intermetallic Nb₆AlBi (Pm3̄, cubic) by DFT-PBE (remark: doubtful: it includes the strain energy of another functional's geometry) → ΔH_f -0.1 eV/atom
GeBiSbTe4, sheet by DFT-HSE06 (remark: doubtful) → electron affinity χ 4.9 eV
tin zinc telluride (Sn₂ZnTe₃) (P3̄m1, trigonal) by DFT-PBE (remark: doubtful) → average DOS within approximately ±0.2 eV of the Fermi level 0.201 states/eV per atom
sodium hafnium molybdenum oxide (Na₂HfMoO₆) (R3, rhombohedral), ε_[11̄00] = +1.5%, uniaxial by PET-OMat-S (machine-learned potential) → strain energy 0.824 meV/atom, uniaxial normal stress (compression negative) 2.320 GPa
strontium aluminum hafnium oxide (SrAl₆HfO₁₂) (C2, monoclinic), +1.5% biaxial strain in (001), no Poisson relaxation by DFT-PBE → average electron effective mass 0.62 mₑ
tin germanide (SnGe₃) (P4̄m2, tetragonal), (100) biaxial strain, ε = +2% by GFN1-xTB (tight binding) → lowest ω_opt(Γ) (< 0 if imaginary) 54.33 1/cm
pyrite-type IrTe₂ by DFT-PBE → a-axis lattice constant 6.541 Å, ρ 10.62 g/cc, average distance from each atom to its closest neighbor 2.697 Å, shortest Ir–neighbor distance in the first coordination shell 2.697 Å, maximum distance from Ir to its first-shell neighbors 2.697 Å [experiment: a = 6.432 Å (powder); IrTe2 (P-3m1): density = 10.3 g/cm³ (X-ray density)]
PbNbCSn (R3m, rhombohedral) by r2SCAN+rVV10 → mean atomic volume 23 Å^3/atom
W2Nb3 (Fmmm) by PET-OMAD-S (machine-learned potential) → bulk modulus K 194 GPa
SnGeO₄ (I4₁/a, tetragonal) by DFT-PBEsol → average electron effective mass 0.16 mₑ
BiSbCl3I3 (P3) by PBE+D3(BJ) → a-axis lattice constant 7.202 Å, unit-cell edge length c 6.410 Å, ρ 4.716 g/cc, average distance from each atom to its closest neighbor 2.830 Å
hafnium titanium ruthenium oxide (HfTiRu₂O₈) (P2/m, monoclinic), ε_[100] = +2.4%, uniaxial by DFT-r2SCAN → strain energy 2.416 meV/atom, uniaxial normal stress (compression negative) 3.146 GPa
PbCaHf2O6 (P4/mmm) by DFT-r2SCAN (remark: without LO-TO splitting) → highest phonon wavenumber at q = 0 (without LO–TO splitting) 854 1/cm
rhombohedral Bi, ε_[11̄00] = -3%, uniaxial by AM05 → mean atomic volume 35 Å^3/atom [experiment: unstrained Bi (R-3m): volume = 35.39 Å³/atom (diffraction)]
SnMg₂GeO₆ (R3, rhombohedral) by vdW-DF-C09 → average electron effective mass 0.30 mₑ
Sr2TiSnO6 (I4/m), -0.8% uniaxial strain along [100] by rigid-ion Morse (force field) (remark: doubtful: this method may have relaxed the cell to another structure than the given one) → lowest ω_opt(Γ) (< 0 if imaginary) 26.97 1/cm